r²SCAN gives Ti2NbBi (P4/mmm) a mean atomic volume of 19 A^3/atom.
LDA gives Rb₂MgGeTe₄ (I4̄2m, #121) ((100) plane strained biaxially by +1.6%) a mean atomic volume of 33 A^3/atom.
r2SCAN+D3(BJ)-ATM predicts that TiPd₂Zn (P4/mmm, #123) has a mean atomic volume of 15 A^3/atom.
HISS+SOC predicts that Ga₄PNSb₂ (Pmm2, #25) has a mean atomic volume of 21 A^3/atom.
PBEsol predicts that ZnPb4S2Te3 (R3m) has a mean atomic volume of 36 A^3/atom.
PET-OMAD-S (machine-learned potential) predicts that MgZnSe₂ (P4̄m2, #115) (periodic 1/1 multilayer) has a mean atomic volume of 24 A^3/atom.
MACE-MPA-0 (machine-learned potential) gives La₃P₂Se (Immm, #71) a mean atomic volume of 28 A^3/atom.
PBEsol predicts that RuIr3 (Pmmm) has a mean atomic volume of 14 A^3/atom.
r²SCAN predicts that Al2In2N2PAs (P1) has a mean atomic volume of 18 A^3/atom.
PBEsol gives Ti₃SnO₈ (Immm, #71) a mean atomic volume of 11 A^3/atom.
PBEsol gives SrHfN₂ (P4/nmm, #129) a mean atomic volume of 16 A^3/atom.
HSE06 predicts that NiWO₄ (P2/c, #13) ((001) plane strained biaxially by +2%) (remark: not the ground state) has a mean atomic volume of 11 A^3/atom. In the lab, unstrained NiWO4 (P2/c) shows a volume of 10.65 Å³/atom (diffraction).
SCAN+rVV10 predicts that MoPt₃ (I4/mmm, #139) has a mean atomic volume of 15 A^3/atom.
PBEsol predicts that BaSrAgBi (F4̄3m, #216) (at 4 GPa) has a mean atomic volume of 30 A^3/atom.
GFN1-xTB (tight binding) gives 2H-WSe₂ (P6₃/mmc, #194) a mean atomic volume of 19 A^3/atom. As measured, WSe2 (P63/mmc) has a volume of 20.26 Å³/atom (diffraction).
r²SCAN predicts that D022 VNi₃ has a mean atomic volume of 11 A^3/atom. When it is measured, the volume is 11.31 Å³/atom (diffraction).
HSE06 predicts that WPtCuZn (F4̄3m, #216) has a mean atomic volume of 14 A^3/atom.
HSE06 predicts that NiSi2 (Fm-3m) (-1% biaxial strain in the (001) plane) has a mean atomic volume of 13 A^3/atom. Measurements on unstrained NiSi2 (Fm-3m) find a volume of 13.17 Å³/atom (diffraction).
r2SCAN+SOC predicts that Zr4O2SbS (P-6m2) has a mean atomic volume of 16 A^3/atom.
CHGNet 0.3.0 (machine-learned potential) gives MnCuN (P4/nmm) (at 12 GPa) a mean atomic volume of 9 A^3/atom.
PBEsol predicts that SrCu₂Te₂ (I4/mmm, #139) (under uniaxial strain of +1.2% in the [100] direction) has a mean atomic volume of 24 A^3/atom.
SG4 gives Zn₂Sn₂P₃Sb (C2, #5) a mean atomic volume of 24 A^3/atom.
PET-MAD-S 1.6 (machine-learned potential) predicts that Ag₂Cu₂TiTe₄ (I4̄2m, #121) ((001) plane strained biaxially by +1.5%) has a mean atomic volume of 27 A^3/atom.
PBEsol predicts that InB3As4 (P-4m2) has a mean atomic volume of 17 A^3/atom.